Computed values

We ran GGA-PBEsol on ordered Ba0.5Ca0.5N6 (Pm, no. 6) and found that its E_form is -0.22 eV atom⁻¹. We ran GGA-PBEsol on CdZnAl3InO8 (Cm) and found that its static dielectric constant κ is 11.7. When RuSeF (P3m1, no. 156) is calculated with r2SCAN-L (remark: doubtful: it includes the strain energy of another functional's geometry), the E_form is -0.82 eV atom⁻¹. We ran r²SCAN on 8H-silicon carbide (P6_3mc, no. 186) (+3% uniaxial strain along [1-100]) and found that its a-axis length is 3.144 Å, its c-axis lattice parameter is 20.09 Å, its density is 3.152 g/cm3, its average nearest-neighbor distance ⟨dNN⟩ is 1.891 Å, its minimum first-shell coordination distance d_min of Si is 1.889 Å and its distance from Si to its farthest first-shell neighbor is 1.922 Å. In experiments on unstrained SiC (6H, 15R and 3C mixture), the density is 3.22 g/cm³ (ceramic, hot-pressed, mixed polytypes). In experiments on unstrained SiC (8H, P63mc), a = 3.079, c = 20.147 Å (300 K). We ran GGA-PBEsol on ordered Si0.75Ge0.25O2 (Pmmm, no. 47) and found that its minimum optical phonon frequency ω_min at the Γ point (imaginary modes negative) is 191.8 cm-1, its mean electronic dielectric constant ε∞ is 3.688 and its long-wavelength refractive index n∞ averaged over polarisation directions is 1.921. We ran DD-r2SCANH on zinc-blende gallium nitride (+2.4% shear strain between [110] and [001]) and found that its theoretical electronic band gap is 3.24 eV. When unstrained GaN (zincblende, F-43m) is measured, the band gap is 3.3 eV (0 K). We ran rVV10 on V2Mo2SSe7 (P3m1, no. 156) and found that its minimum optical phonon frequency ω_min at the Γ point (imaginary modes negative) is 15.68 cm-1. We ran DFT-LDA on BiSbSe2Te (Cm, no. 8) and found that its V/N is 28.3 Å³ per atom. When CsPbBr3 (cesium lead bromide) (R-3c, no. 167) is calculated with r2SCAN+rVV10, the V/N is 39.7 Å³ per atom. When CsPbBr3 (Pnma) is measured, the volume is 39.66 Å³/atom (293 K, diffraction). We ran GGA-PBEsol on C3GeSi10 (R3m) and found that its mean density of states in a window of roughly ±0.4 eV centred on EF is 0.200 states/eV per atom. We ran r²SCAN on SrYZn2Si2 (P-3m1, no. 164) and found that its room-temperature resistivity is 50.8 μΩ-cm. When InVO4 (Pnc2) is calculated with r2SCAN+D3(BJ)-ATM, the relative total energy (Cmcm phase taken as zero) is 49.41 meV atom⁻¹. When ZrSn2Ga (I4/mmm, no. 139) is calculated with HSE, the V/N is 21.5 Å³ per atom. We ran GGA-PBEsol on Ta2Mo3N5 (P-6m2, no. 187) and found that its C33 is 760.2 GPa, its C44 is 156.7 GPa, its Poisson's ratio (Hill) is 0.269, its longitudinal wave velocity of the polycrystalline aggregate is 7.357 km/s, its speed of sound (shear waves, polycrystal) is 4.135 km/s and its Debye temperature from elastic wave velocities is 631.5 K. We ran DFT-LDA on S (sulfur) (P3_221, no. 154) (remark: doubtful: it relaxed to a cell whose proportions differ from the given one's by over 8%; without LO-TO splitting) and found that its highest Γ-point phonon frequency is 499 cm-1. As measured, S (Fddd) has a highest zone-centre phonon of 476.8 cm⁻¹ (vibrational spectroscopy below 20 K). We ran r²SCAN on K4IBrCl2F4 (Amm2, no. 38) (-4.5% biaxial strain in the (001) plane) and found that its a-axis length is 5.166 Å, its lattice constant b is 5.168 Å, its c-axis lattice parameter is 21.15 Å, its density is 3.000 g/cm3, its average nearest-neighbor distance ⟨dNN⟩ is 2.435 Å and its minimum first-shell coordination distance d_min of Cl is 2.204 Å. We ran r²SCAN on ThSi2-type yttrium disilicide (-1.5% biaxial strain in the (110) plane) and found that its theoretical electronic band gap is 0.00 eV. As measured, unstrained YSi2 (phase not stated) has a band gap of 0 eV (metallic, no gap). We ran GGA-PBEsol on ZrTi2VGe2 (P4mm) and found that its bulk modulus is 143 GPa. We ran r²SCAN on PdGa2 (Fm-3m, no. 225) and found that its E_form is -0.44 eV atom⁻¹. When BaSrNBr (R3m) is calculated with r²SCAN, the V/N is 26.5 Å³ per atom. When TaPtRhZn (I-4m2, no. 119) is calculated with LDA (VWN), the mean density of states in a window of roughly ±0.2 eV centred on EF is 0.374 states/eV per atom and the avg. Fermi velocity vF is 3.068 10⁵ m/s. When YHf2N3 (P-3m1, no. 164) (-1% uniaxial strain along [0001]) is calculated with DFT-LDA, the mean density of states in a window of roughly ±0.2 eV centred on EF is 0.252 states/eV per atom. When Cd4ZnSeTe4 (I-4m2, no. 119) is calculated with GGA-PBEsol, the E_form is -0.41 eV atom⁻¹. We ran DFT-LDA on CaAgSCl (R3m, no. 160) and found that its CBM effective mass is 0.31 m₀. We ran BEEF-vdW on Ca2Pt2Cd (Immm, no. 71) and found that its V/N is 23.4 Å³ per atom. We ran PET-OMAD-S (machine-learned potential) on TaPt (Cmcm, no. 63) (+3% biaxial strain in the (010) plane) and found that its V/N is 16.8 Å³ per atom. We ran r²SCAN on B6NP5 (Pmm2, no. 25) and found that its density is 3.029 g/cm3, its average nearest-neighbor distance ⟨dNN⟩ is 1.836 Å, its a-axis length is 3.122 Å, its lattice constant b is 9.359 Å, its c-axis lattice parameter is 4.385 Å and its average B-site bond length (first coordination sphere) is 1.886 Å. When LaYInZn (F-43m) is calculated with AM05, the minimum optical phonon frequency ω_min at the Γ point (imaginary modes negative) is 105.8 cm-1. When Ag4Li2InGa (P4/mmm, no. 123) is calculated with r²SCAN, the minimum optical phonon frequency ω_min at the Γ point (imaginary modes negative) is 46.71 cm-1. We ran MS2 on LiYPtPb (F-43m, no. 216) (on the lattice of LiYPtSn) and found that its theoretical electronic band gap is 0.70 eV. We ran HSE on Sr4IrAu (P4/mmm, no. 123) and found that its mean density of states in a window of roughly ±0.4 eV centred on EF is 0.273 states/eV per atom. We ran DFT-LDA on LaMo2Si2C (P4/mmm) and found that its mean density of states in a window of roughly ±0.2 eV centred on EF is 0.485 states/eV per atom.